{"formula": "SrS2 (strontium sulfide)", "sg": "C2/c, No. 15", "xc": "HSE12", "theoretical smallest direct gap [eV]": 2.921}
{"formula": "Mg3HgTe4 (magnesium mercury telluride)", "sg": "P-43m, No. 215", "case": "+1.5% strain applied along the [001] axis", "xc": "r2SCAN", "theoretical smallest direct gap [eV]": 1.528}
{"formula": "KAsF6", "sg": "R-3, No. 148", "case": "-3% strain applied along the [0001] axis", "xc": "PBEsol", "theoretical smallest direct gap [eV]": 5.305}
{"formula": "InAlP2 (indium aluminum phosphide)", "sg": "P-4m2, No. 115", "observed": "In0.5Al0.5P (zincblende random alloy, F-43m): smallest direct gap 2.6 eV (film, low-temperature optical absorption)", "xc": "ωB97X", "theoretical smallest direct gap [eV]": 6.896}
{"formula": "SrPtAs2O8", "sg": "C2/m, No. 12", "xc": "r2SCAN+D3(BJ)-ATM", "theoretical smallest direct gap [eV]": 2.186}
{"formula": "trigonal Se", "case": "shear strain of +3.38% between the [0001] and [1-100] directions", "observed": "unstrained Se (P3221): smallest direct gap 1.95 eV (at an unstated temperature)", "xc": "r2SCAN+D3(BJ)", "remark": "doubtful: two programs disagree under rev-vdW-DF2", "theoretical smallest direct gap [eV]": 1.196}
{"formula": "beta-BeO", "case": "+1% biaxial strain parallel to (110)", "observed": "unstrained BeO (P63mc): band gap 10.6 eV", "xc": "evGW@r2SCAN", "theoretical smallest direct gap [eV]": 10.91}
{"formula": "kesterite Ag2ZnSiS4", "observed": "Ag2ZnSiS4 (Pc): optical gap 3.28 eV (at an unstated temperature, by diffuse reflectance spectroscopy)", "xc": "HSE06", "theoretical smallest direct gap [eV]": 3.001}
{"formula": "MgCd3S4", "sg": "R3m", "case": "-4.5% biaxial strain in the (10-10) plane, other dimensions held", "xc": "HSE06", "theoretical smallest direct gap [eV]": 2.580, "energy relative to the unstrained cell [meV/atom]": 45.61, "mean in-plane stress, positive in tension [GPa]": -7.122}
{"formula": "Sn3SbO4F3", "sg": "R3, No. 146", "xc": "B1WC", "theoretical smallest direct gap [eV]": 3.997}
{"formula": "TiSi2-type RuAl2", "case": "-1% biaxial strain parallel to (001)", "xc": "N12-SX", "theoretical smallest direct gap [eV]": 1.864, "energy relative to the unstrained cell [meV/atom]": 3.934, "mean in-plane stress, positive in tension [GPa]": -4.475}
{"formula": "zircon-type LuVO4", "observed": "optical gap 3.76 eV (at an unstated temperature, by optical absorption, on a single crystal)", "xc": "HSE06", "theoretical smallest direct gap [eV]": 4.589}